| compound | space group | case | theory | remark | maximum zone-center phonon frequency (no LO-TO splitting) [cm-1] | lab value |
|---|---|---|---|---|---|---|
| vanadium disulfide | P6_3mc, hexagonal | - | r2SCAN+rVV10 | not the ground state; doubtful; without LO-TO splitting | 453 | VS2 (P-3m1): highest zone-centre phonon 390 cm⁻¹ (powder, 5 K, far-infrared absorption in a CsI pellet) |
| ZrRuTe | F-43m | - | DFT (PBEsol) | without LO-TO splitting | 215 | - |
| ordered CdSe0.2Te0.8 | R3m, rhombohedral | -3% biaxial strain in the (0001) plane, other dimensions held | PET-OMat-S (machine-learned potential) | without LO-TO splitting | 186 | - |
| YRu2Ge2 | I4/mmm, tetragonal | - | DFT (r2SCAN) | without LO-TO splitting | 295 | - |